Simulation summary

r²SCAN gives In2AlAs3 (P-3m1) (remark: doubtful: it includes the strain energy of another functional's geometry) an enthalpy of formation of -0.18 eV atom⁻¹.
LDA predicts that AgCaTeF (P4/nmm) has an enthalpy of formation of -1.98 eV atom⁻¹.
r²SCAN gives Ti2RuC2N (P-3m1) an enthalpy of formation of -0.74 eV atom⁻¹.
PBE gives NbHf2CN2 (P3m1) (remark: doubtful: it includes the strain energy of another functional's geometry) an enthalpy of formation of -1.31 eV atom⁻¹.
PBE predicts that CsCl-type rhodium aluminide has an enthalpy of formation of -1.07 eV atom⁻¹. In experiments on it, the formation enthalpy is -212.7 kJ/mol (powder, direct synthesis calorimetry).
PBEsol predicts that NbTa2TiN4 (I-4m2) has an enthalpy of formation of -1.32 eV atom⁻¹.
BLYP gives hexagonal cadmium telluride an enthalpy of formation of -0.48 eV atom⁻¹. In experiments on CdTe (F-43m), the formation enthalpy is -101 kJ/mol (metal solution calorimetry).
r²SCAN gives sudburyite (palladium antimonide) an enthalpy of formation of -0.43 eV atom⁻¹.
LDA predicts that InTi2 (I4/mmm) has an enthalpy of formation of -0.19 eV atom⁻¹.
PBEsol gives InAl2P2Sb (P3m1) an enthalpy of formation of -0.24 eV atom⁻¹.
r²SCAN+SOC gives AgAl3 (P4/mmm) (remark: doubtful: it includes the strain energy of another functional's geometry) an enthalpy of formation of 0.01 eV atom⁻¹.
LDA predicts that ordered Ga0.5Al0.5Sb (R-3m) has an enthalpy of formation of 0.02 eV atom⁻¹.
r²SCAN predicts that Ga2AlP2As (I-4m2) has an enthalpy of formation of -0.56 eV atom⁻¹.
MACE-MPA-0+D3(BJ) (machine-learned potential) predicts that Li2MgO2 (P-3m1) has an enthalpy of formation of -2.39 eV atom⁻¹.
LDA predicts that SrZn2As2 (P-3m1) has an enthalpy of formation of -0.67 eV atom⁻¹.
r²SCAN predicts that HfTi3C4 (Pm-3m) (remark: doubtful: it includes the strain energy of another functional's geometry) has an enthalpy of formation of -1.01 eV atom⁻¹.